{"compound": "NiCoPtAl₃", "space_group": "P4mm", "method": "DFT (PBE)", "average DOS within approximately ±0.2 eV of the Fermi level [states/eV per atom]": 0.491}
{"compound": "Nb₂TiVO₈", "space_group": "C2/m", "system": "applied [010]–[001] shear of +4.5%", "method": "DFT (PBE)", "net magnetization [μ_B/atom]": 0.2}
{"compound": "cubic germanium(II) telluride", "space_group": "Fm3̄m", "experiment": "volume 27.27 Å³/atom (diffraction)", "method": "DFT (PBEsol)", "cell volume per atom [Å3/atom]": 26}
{"compound": "copper monoxide", "space_group": "P6₃mc", "method": "r2SCAN meta-GGA", "bulk modulus K [GPa]": 153}
{"compound": "Cu2NiSn", "space_group": "F-43m", "system": "at 10 GPa", "experiment": "Cu2NiSn (Fm-3m) at ambient pressure: volume 13.26 Å³/atom (diffraction)", "method": "PET-OMat-S (machine-learned potential)", "cell volume per atom [Å3/atom]": 13}
{"compound": "fluorite cadmium difluoride", "space_group": "Fm3̄m", "experiment": "band gap 7.8 eV (an indirect gap, at an unstated temperature)", "method": "GW (G₀W₀@PBE)", "calculated bandgap energy [eV]": 5.4}
{"compound": "Janus SnSSe", "system": "under uniaxial strain of +3.6% in the [112̄0] direction", "method": "r²SCAN+D3(BJ)", "conduction-band effective mass [m_e]": 0.38}
{"compound": "LiNCO", "space_group": "R3m", "method": "DFT-LDA", "remark": "doubtful", "hole effective mass m_h* harmonically averaged over directions [m_e]": 2.017}
{"compound": "elemental iron", "space_group": "I4/mmm", "experiment": "Fe (Im-3m): volume 11.64 Å³/atom (10 K, diffraction)", "method": "AM05", "cell volume per atom [Å3/atom]": 10}
{"compound": "TiCl2", "space_group": "P-3m1", "system": "at 0.5 GPa", "method": "PBE+D3(BJ)", "remark": "doubtful", "net magnetization [μ_B/atom]": 0.0}
{"compound": "Ba₂TiWO₆", "space_group": "P4/mmm", "method": "DFT (PBE)", "ρ [g/cc]": 7.540, "average nearest-neighbor distance ⟨d_NN⟩ [Å]": 2.177, "cell parameter a [Å]": 4.040, "c-axis length [Å]": 8.129, "average nearest-neighbor distance at the 6-coordinate W site [Å]": 2.019}
{"compound": "Hf2ZrTiS8", "space_group": "I-4", "method": "DFT (PBE)", "hole effective mass m_h* harmonically averaged over directions [m_e]": 0.509}
{"compound": "Nb5Al2C3", "space_group": "R-3m", "system": "+1.5% biaxial strain in the (0001) plane", "method": "DFT (PBEsol)", "strain perpendicular to the (0001) plane [%]": -1.174}
{"compound": "MoGeSi", "space_group": "I4mm", "system": "+3% biaxial strain in the (001) plane, other dimensions held", "method": "DFT (PBEsol)", "strain energy [meV atom⁻¹]": 34.85, "mean in-plane stress (negative in compression) [GPa]": 12.13}
{"compound": "chromium disilicide", "space_group": "Fm3̄m", "experiment": "CrSi2 (P6222): density 5 g/cm³ (300 K)", "method": "DFT (PBEsol)", "ρ [g/cc]": 4.099, "average nearest-neighbor distance ⟨d_NN⟩ [Å]": 2.423, "cell parameter a [Å]": 5.596, "shortest Cr–X distance (X any atom) [Å]": 2.423}
{"compound": "ZrTiSiGe", "space_group": "Pmm2", "system": "under uniaxial strain of +1.5% in the [100] direction", "method": "PET-OMat-S (machine-learned potential)", "strain energy [meV atom⁻¹]": 1.679, "σ_uniaxial (tensile > 0) [GPa]": 2.169}